DFT results

## YScTa2O8 (#82)
MACE-MPA-0 (machine-learned potential) results
elastic modulus C11: 218.7 GPa
elastic modulus C12: 162.6 GPa
elastic modulus C13: 69.96 GPa
elastic modulus C33: 200.3 GPa
elastic modulus C44: -1.69 GPa

## ordered CrSb0.25P1.75 (#1), under 20 GPa pressure
DFT (r2SCAN) results
volume: 12.2 A^3/atom

## C13H9NSe (P212121), at 2 GPa
MACE-MPA-0+D3(BJ) (machine-learned potential) results
volume: 9.9 A^3/atom
measured: C13H9NSe (P212121) at ambient pressure: volume = 10.91 Å³/atom (163 K, diffraction)

## CoPtIr2Si5 (#156)
vdW-DF-cx results
remark: doubtful: it includes the strain energy of another functional's geometry
heat of formation: -0.41 eV per atom

## ordered Si2.5Sn1.5C (#8)
DFT (PBEsol) results
density of states N(E) averaged over approximately EF ± 0.2 eV: 0.187 states/eV per atom

## K3CrO8 (#121)
LDA+U results
volume: 13.0 A^3/atom
measured: volume = 14.14 Å³/atom (173 K, diffraction)

## CoAl2Sn2 (#12)
DFT (PBEsol) results
density of states N(E) averaged over approximately EF ± 0.2 eV: 0.390 states/eV per atom

## FeIn2S4 (#82)
DFT (r2SCAN) results
volume: 24.4 A^3/atom

## Pt3Ag5 (P4/mmm)
PET-MAD-S 1.6 (machine-learned potential) results
heat of formation: 0.00 eV per atom

## ZrSnSe4, 2D form, +0.5% in-plane biaxial strain
DFT (LDA) results
density of states N(E) averaged over approximately EF ± 0.2 eV: 0.232 states/eV per atom

## C20H8S2 (#14), under 4 GPa pressure
DSH results
computed min. direct gap: 3.238 eV

## CaLa2SiO6 (#148)
MACE-MPA-0 (machine-learned potential) results
elastic modulus C44: 42.97 GPa
polycrystalline Poisson's ratio ν (Hill average): 0.341
longitudinal sound velocity vl (polycrystalline): 5.960 km/s
S-wave velocity of the polycrystalline material: 2.929 km/s
Debye temperature (elastic): 421.0 K

## MnIrCuZn (F-43m)
DFT (LDA) results
remark: not the ground state
magnetic moment per atom: 0.89 μ_B/atom

## PbMn4Se2Te3 (#119), cell parameters taken from PbCd4Se2Te3
AM05 results
magnetic moment per atom: 2.00 μ_B/atom

## PrVOSe2 (#12), under biaxial strain of -1% in the (001) plane
PBEsol+DMFT results
remark: 4f levels left out
computed energy band gap: 0.00 eV

## GdCuSTe (#166), +0.5% [0001] uniaxial strain
DFT (PBEsol) results
remark: doubtful
me*: 7.32 m_e

## C24H28N2O4 (C2/c), at 2 GPa
optB88-vdW results
me*: 1.47 m_e

## Ca2PdIrIn (#59), Pmmn-ordered, unlike-pair fraction 0%
DFT (r2SCAN) results
remark: doubtful: the average over energy may be far from the value at the Fermi level itself, and can even change the other way
density of states N(E) averaged over approximately EF ± 0.4 eV: 0.438 states/eV per atom

## ordered Si0.5Ge0.4Sn0.1 (#44), -2.4% [001] uniaxial strain
DFT (r2SCAN) results
energy relative to the unstrained structure: 4.477 meV/atom
uniaxial stress σ (positive in tension): -2.559 GPa

## AuSn4 (#88)
DFT (r2SCAN) results
heat of formation: 0.07 eV per atom
measured: AuSn4 (η, Aea2): formation enthalpy = -38.7 kJ/mol (273 K)

## In3AlNSb3 (#156), cell parameters taken from In3AlNAs3
DFT (r2SCAN) results
density of states N(E) averaged over approximately EF ± 0.2 eV: 0.114 states/eV per atom

## HfH2S2 (#12), cell parameters taken from HfH2Se2
HSE06+D3(BJ) results
computed min. direct gap: 3.060 eV

## Cu2NiSn (#160), under 2.5 GPa pressure
optB88-vdW results
density of states N(E) averaged over approximately EF ± 0.2 eV: 0.397 states/eV per atom

## AgGaS2 (#122), cell parameters taken from AgGaSe2
DFT (LDA) results
hole effective mass (harmonic mean over directions): 0.199 m_e

## Y2Mn2Ga2Ge (C2/m)
BEEF-vdW results
remark: doubtful: it includes the strain energy of another functional's geometry
heat of formation: -0.31 eV per atom

## In2Te (#42), shear strain of +5.4% between the [100] and [010] directions
DFT (r2SCAN) results
density of states N(E) averaged over approximately EF ± 0.2 eV: 0.289 states/eV per atom
mean Fermi speed: 7.133 10⁵ m/s
energy relative to the unstrained structure: 6.413 meV/atom
shear stress τ: 1.142 GPa

## C16H10ZnN4O2 (#2), -2.4% [100] uniaxial strain
SevenNet-l3i5+D3(BJ) (machine-learned potential) results
volume: 9.3 A^3/atom

## B7P4Sb3 (#160)
MACE-MPA-0 (machine-learned potential) results
heat of formation: 0.10 eV per atom

## Ag5Zn3 (Amm2)
DFT (r2SCAN) results
theoretical density: 9.487 g/cm³
mean distance to the closest neighbouring atom: 2.745 Å
lattice parameter a: 2.882 Å
lattice constant b: 5.762 Å
lattice parameter c: 15.51 Å
mean first-shell distance ⟨R⟩ for the Zn site: 2.777 Å

## Pb3STeSe (C2/m), +2.4% biaxial strain in the (100) plane
DFT (LDA) results
remark: doubtful: the gap is so narrow that the bands may be inverted
me*: 0.13 m_e

## Sc6GeTe3Se2 (#12)
MACE-MPA-0 (machine-learned potential) results
volume: 23.2 A^3/atom

## Cu3Ag (Pmm2)
DFT (LDA) results
computed energy band gap: 0.00 eV